Task: estimate the r²SCAN result for BaIn$_{2}$Al$_{2}$ (I4/mmm).
Answer: cell volume per atom 26.7 Å^3/atom

Q: What does GGA-PBEsol give for SmPaP$_{2}$ (R$\bar{3}$m)?
A: The average linear CTE at 300 K from full quasi-harmonic PBEsol calculations is 7.4 ×10⁻⁶ K⁻¹, the degree of compensation of positive thermal expansion by NTE modes at T = 300 K, calculated with PBEsol is 0.0 % and the absolute value of the mean linear thermal expansion coefficient at 300 K (PBEsol) is 7.2 ×10⁻⁶ K⁻¹.

Q: What does r²SCAN give for Rb$_{2}$TiWO$_{6}$ (R3m)?
A: The calculated density is 6.30 g/cm³, the ΔE vs. competing phases is 110 meV/atom and the cohesive energy E$_{c}$ is 5.67 eV atom⁻¹.

Q: What does rev-vdW-DF2 give for AsSCl (P2$_{1}$/c)?
A: The calculated density is 3.29 g/cm³ and the ΔE vs. competing phases is -5 meV/atom.

Task: estimate the GGA-PBEsol result for Sr$_{2}$TcRh$_{4}$B$_{4}$ (Fmmm).
Answer: calculated density 7.78 g/cm³ and density of states at the Fermi level 0.60 per eV per atom

Task: estimate the r²SCAN result for O3-sodium cobalt oxide.
Answer: frequency of the highest optical mode at q = 0 neglecting LO–TO splitting 600 1/cm, frequency of the most intense IR-active mode 548 1/cm, strength of the most intense infrared absorption line normalised to the summed strength of all lines 80 %, maximum IR mode intensity 1230 km/mol per formula unit and summed intensity of all IR-active modes per unit volume 41.29 km/mol per Å³
Measurements on it find a highest zone-centre phonon of 586 cm⁻¹ (powder, Raman scattering).

Q: What does linear response in PBEsol give for Ba$_{3}$Au$_{2}$ (P4/mbm)?
A: The EPC constant λ is 0.26.

Task: estimate the r²SCAN result for NiRhAs (P4/nmm).
Answer: plasma energy ħω_p (r2SCAN) 3.31 eV, r2SCAN square-wire resistivity ρ (w = 8 nm, T = 300 K) 51.0 μΩ·cm, ρ$_{ph}$(77 K) from Ziman's formula with r2SCAN 2.27 μΩ·cm, r2SCAN phonon-limited TCR at 300 K 0.36 % per K, r2SCAN Drude scattering time τ at 300 K 33.8 fs and electrical resistivity anisotropy ratio (max/min) 1.29

Q: What does r²SCAN give for SbPSO7 (P1)?
A: The E$_{f}$ is -1.69 eV atom⁻¹.

Q: What does r²SCAN give for rubidium hexabromotitanate(IV) (Fm$\bar{3}$m)?
A: The calculated density is 3.93 g/cm³, the ΔE vs. competing phases is -59 meV/atom and the cohesive energy E$_{c}$ is 3.28 eV atom⁻¹.

Q: What does r²SCAN+rVV10 give for AgC$_{2}$O$_{2}$ (C2/m)?
A: The ε(0) is 12.9.

Task: estimate the r²SCAN result for AcSeBr (P21/c).
Answer: total magnetic moment per atom 0.00 μ_B/atom